* downeyite (selenium dioxide), 1.5 GPa: rev-vdW-DF2 median optical transition energy E_med 6.235 eV
* TiWRu3Co3 (P-4m2), +2% biaxial strain parallel to (100): TM mean density of states in a window of roughly ±0.2 eV centred on E_F 1.116 states/eV per atom
* Pd6Ni2AuSn3 (C2/m): BLYP mean density of states in a window of roughly ±0.4 eV centred on E_F 0.381 states/eV per atom
* Mo4Co4SiGe3 (P-43m): LDA mean density of states in a window of roughly ±0.4 eV centred on E_F 1.197 states/eV per atom, electron spin polarization in an energy window around E_F 22.73 %, maximum atom-resolved spin moment 0.750 μB
* CoPt2Al2 (Imm2): r2SCAN enthalpy of formation -0.50 eV/atom
* tristrontium aluminate (Sr3Al2O6) (I4/mmm), +2.4% biaxial strain parallel to (100), zero out-of-plane strain: rigid-ion Morse (force field) strain energy E_s 10.54 meV per atom, average in-plane stress (tensile positive) 5.055 GPa
* CrIr2 (Cm): MACE-MPA-0 (machine-learned potential) V/N 13.6 Å^3/atom
* TaWC2 (Imm2): r2SCAN mean density of states in a window of roughly ±0.2 eV centred on E_F 0.609 states/eV per atom, Voigt–Reuss–Hill shear modulus 209.2 GPa, E_VRH 523.1 GPa, Poisson's ratio (Hill) 0.250, longitudinal wave velocity of the polycrystalline aggregate 6.520 km/s, aggregate shear-wave velocity V_S 3.764 km/s
* C8H8Fe2N8O4S2 (P-1): rVV10 V/N 12.3 Å^3/atom; vs experiment: volume 12.20 Å³/atom (183 K, diffraction)
* Ba2PbBr3I3 (P3): r2SCAN harmonic mean of the directional hole effective masses 1.577 m₀, relative energy vs. P-62m ordering -3.690 meV per atom
* Cu2CdSiSe4 (I-42m): optB86b-vdW+U harmonic mean of the directional hole effective masses 0.217 m₀
* Ca2Ir4ZnGa3 (P-4m2): PET-OMAD-S (machine-learned potential) Voigt–Reuss–Hill shear modulus 32.91 GPa, E_VRH 90.91 GPa, second-order elastic constant C11 163.7 GPa, second-order elastic constant C12 85.13 GPa, second-order elastic constant C13 123.0 GPa, second-order elastic constant C33 186.9 GPa